DFT results

At the PET-OMat-S (machine-learned potential) level, dicobalt arsenide (space group Pnma, no. 62) shows a bulk modulus K of 142 GPa.
According to revPBE, the (001) facet of Cd2P3I (space group C2/c, no. 15) (film thickness 11.1 Å) (remark: doubtful: a missing or small moment may come from starting with too little spin, or none) has a conduction band minimum below the vacuum level of 4.75 eV.
At the PBEsol level, neutral antisite Zn on the Mg sublattice in MgZnO2 (space group R-3m, no. 166) (pure-element reservoirs, 28-atom supercell) shows a formation energy E_f of 2.89 eV.
According to PBEsol, the (001) facet of α-cristobalite germanium oxide (film thickness 5.5 Å) has a conduction band minimum below the vacuum level of 6.04 eV.
At the PBE level, P substituting for C (next to 3 C and 1 Si) in SiC7 (space group P-43m, no. 215) (1 out of 28) shows a unit-cell parameter a of 3.863 angstrom, an average nearest-neighbor distance at the 4-coordinate dopant site of 1.867 angstrom and a per-atom volume change ΔV/V_0 of 4.249 %.
According to LDA, the (100) facet of Si3GeSn2 (space group I-4m2, no. 119) (hydrogen-terminated film, 8.3 Å thick) has an IP of 4.49 eV.
According to PBEsol, the (100) surface of orthorhombic LaScO3 (space group Pnma) (11.5 Å film) has a ⟨d_NN⟩ of 2.114 angstrom, a height difference between the highest and lowest nuclei in the film of 10.38 angstrom and a shortest interatomic distance of 1.985 angstrom.
At the GW (G0W0 from PBE) level, Ga2SeS (space group P-6m2, no. 187) shows a calculated E_gap of 1.97 eV.
At the PBE level, the (11-20) facet of Si2CGe (space group P3m1, no. 156) (film thickness 3.4 Å) shows a density of states N(E) averaged over approximately E_F ± 0.2 eV of 0.104 states/eV per atom.
At the PET-OMAD-S (machine-learned potential) level, the (10-11) facet of mitrofanovite Pt3Te4 (film thickness 3.4 Å) shows a specific surface energy of 0.61 J m⁻².
At the HSE06 level, the (11-20) facet of In3GaN3As (space group P3m1, no. 156) (film thickness 7.1 Å) shows a calculated direct band gap of 0.474 eV.
At the PBE level, MoCoAl10 (space group R-3, no. 148) shows a density of states N(E) averaged over approximately E_F ± 0.4 eV of 0.451 states/eV per atom.
According to r²SCAN+D3(BJ), a sheet of TiPtSe2Te2 (space group Pm) (2 layers) (remark: doubtful) has an electron work function of 5.14 eV.
At the r2SCAN level, Sc substituting for Lu in B2 LuIr (space group Pm-3m) (12.5% Sc) shows a unit-cell parameter a of 3.328 angstrom, an average nearest-neighbor distance at the 8-coordinate dopant site of 2.848 angstrom and a per-atom volume change ΔV/V_0 of -1.289 %.
According to HSE06@PBE, 3R-ZrCl2 (space group R3m) has a calculated direct band gap of 2.068 eV.
At the PBE0@PBE level, the (001) surface of α-cristobalite SiO2 (space group P41212) (8.8 Å film) shows a calculated E_gap of 6.27 eV. Experiment gives bulk SiO2 (phase not stated) a band gap of 9.0 eV (indirect).
At the PBEsol level, Zr substituting for Nb (site 1 of 2) in KLiNb2O6 (space group C2, no. 5) (1 out of 6) shows a net spin magnetic moment per cell of 0.999 μB and a largest single-site spin moment (m_max) of 0.394 μB.
At the r2SCAN level, Nb substituting for Zr in zirconium oxide (space group P4_2/nmc, no. 137) (1 out of 8) shows a net spin magnetic moment per cell of 1 μB and a largest single-site spin moment (m_max) of 0.465 μB.
At the PBEsol level, the (11-20) surface of TiAl (space group P-6m2) (5.7 Å film) shows a specific surface energy of 1.65 J m⁻².
At the optB88-vdW level, the (010) facet of Mn2Fe3 (space group Fmmm, no. 69) (film thickness 3.9 Å) (remark: doubtful) shows a magnetization M of 1.26 μ_B/atom.
According to PET-OMat-S (machine-learned potential), a neutral Nb vacancy in Hf3Nb2CN4 (space group R-3m) (40-atom cell, from the pure elements) has a formation energy E_f of 1.99 eV.
At the HSE06@PBE level, Zr2IrAuSn2 (space group R3m) shows a calculated E_gap of 1.47 eV.
At the LAK level, a neutral vacant Sb site in aluminium antimonide (space group F-43m, no. 216) (32-site supercell) (remark: doubtful) shows a net spin magnetic moment per cell of 1 μB.
According to r²SCAN+D3(BJ), Bi2Sb4Te5Se (space group P3m1, no. 156) (remark: doubtful: it includes the strain energy of another functional's geometry) has an E_form of -0.15 eV atom⁻¹.
According to PBEsol, Sc3AlGa2N6 (space group C2/m) (remark: doubtful) has a CBM effective mass of 0.45 mₑ.
According to PBE, TiCo (space group Pm-3m, no. 221) (remark: doubtful) has a spin polarization near the Fermi level of 21.04 %.
According to RPBE+D3, the (10-10) facet of wurtzite cadmium(II) telluride (space group P6_3mc, no. 186) (film thickness 15.9 Å) has a calculated E_gap of 1.29 eV. As measured, CdTe (P63mc) has a band gap of 1.47 eV (film, UV-Vis absorption).
According to SevenNet-l3i5 (machine-learned potential), the (001) surface of Na4IrO4 (space group I4/m) (4.7 Å film) has a specific surface energy of 0.45 J m⁻².
At the PBEsol level, the (110) facet of B1 aluminium nitride (film thickness 15.7 Å) shows an IP of 4.58 eV. In the lab, AlN (P63mc) shows an ionisation energy of 9.5 eV (air-exposed epitaxial film, unchanged after sputter and anneal, synchrotron ARUPS).
At the PBE level, the (110) facet of CrAu4 (space group I4/m, no. 87) (film thickness 13.9 Å) shows an electron work function of 4.91 eV.
At the PBE level, N substituting for O (site 2 of 4) in HfSi3O8 (space group P2/m) (12.5% N) (remark: doubtful) shows a largest single-site spin moment (m_max) of 0.268 μB.
At the PBE level, Ti4NbN5 (space group Immm, no. 71) shows a unit-cell parameter a of 3.027 angstrom, a unit-cell edge length b of 4.290 angstrom and a unit cell dimension c of 15.17 angstrom.